DFT results

CoSn(PO4)2 in P21/m
functional: Boltzmann equation in r2SCAN+U
remark: without scattering by spins
ratio of κ<sub>ph</sub> along the most conductive direction to that along the least conductive (300 K, Boltzmann equation, r²SCAN+U): 1.54
lattice thermal conductivity along the least conductive direction at room temperature (BTE, r2SCAN+U): 4.07 W m-1 K-1
average lattice thermal conductivity at room temperature from the Boltzmann transport equation with r2SCAN+U: 5.40 W m-1 K-1
average κ<sub>lat</sub> (r2SCAN+U, 300 K, grain size 50 nm): 2.8 W m-1 K-1

CaO2 in I4/mmm
functional: r2SCAN+rVV10
average volume per atom: 11.8 Å³ per atom

orthorhombic ZrNbO<sub>4</sub>F in Pmma
functional: DFT-HSE06
calculated VBM–CBM gap: 3.17 eV

monoclinic Hf<sub>3</sub>CS<sub>3</sub> in P2<sub>1</sub>/m
functional: DFT-r2SCAN
crystallographic density D<sub>x</sub>: 8.66 g cm⁻³
formation energy with respect to competing phases: 11 meV atom⁻¹
cohesion energy: 6.73 eV per atom
density of states at the Fermi level: 0.19 per eV per atom

Y2Ag3 in I4/mmm
functional: G₀W₀@r2SCAN
G0W0 electron lifetime at 2 eV: 4.5 fs
inelastic mean free path of electrons at 2 eV from one-shot GW: 1.4 nm
inelastic mean free path of electrons at 5 eV from one-shot GW: 0.4 nm
hot-hole lifetime at 2 eV (G0W0): 3.9 fs
inelastic mean free path (IMFP) of 2 eV holes from G₀W₀: 2.4 nm

monoclinic Ag<sub>3</sub>BiSe<sub>4</sub> in C2/m
functional: r2SCAN+rVV10
average volume per atom: 22.7 Å³ per atom

monoclinic Pb<sub>2</sub>B<sub>2</sub>O<sub>5</sub> in P2<sub>1</sub>/c, (100) slab
functional: r2SCAN+rVV10
surface energy: 0.41 J/m^2

monoclinic LiFeMoO<sub>4</sub>Cl in P2<sub>1</sub>/m
functional: r2SCAN+U
incompressibility: 58 GPa

B27 TiSi, wavelength: 633, thickness: 10
functional: DFT-r2SCAN
smallest principal plasma frequency ħω_p: 2.49 eV
plasma frequency anisotropy ω<sub>p</sub>,mid/ω<sub>p</sub>,max along the principal axes: 0.98
reflectance at 633 nm: 52 %
negative of the ratio of the real to the imaginary part of the permittivity at 633 nm: 0.00
perceptual lightness L*: 76
a*: 1

antifluorite Rb<sub>2</sub>O
functional: DFT-r2SCAN
total magnetic moment per atom: 0.00 Bohr magnetons per atom

K3NaMo2O8 in C2/c
functional: r2SCAN+rVV10
average volume per atom: 16.4 Å³ per atom
expt.: volume 17.14 Å³/atom (290 K, diffraction)

Ga2AlN3 in Imm2
functional: DFT-HSE06
E<sub>f</sub>: -0.86 eV per atom

orthorhombic AgZnGaTe<sub>3</sub> in C222<sub>1</sub>
functional: DFT-HSE06
total magnetic moment per atom: 0.00 Bohr magnetons per atom

dimorphite (As4S3) in Pnma
functional: r2SCAN+rVV10
shear modulus μ: 6 GPa
modulus of elasticity in tension: 16 GPa

orthorhombic HgCdPCl in Pmma
functional: HSE06, on the structure from r2SCAN+rVV10, of the electrons alone, at long wavelengths
Δn (HSE06): 0.112
HSE06 refractive index: 2.257

tetragonal CaPt<sub>2</sub>Au<sub>4</sub> in I4/mmm
functional: DFT-r2SCAN
crystallographic density D<sub>x</sub>: 15.58 g cm⁻³
formation energy with respect to competing phases: 39 meV atom⁻¹
cohesion energy: 4.28 eV per atom
density of states at the Fermi level: 0.38 per eV per atom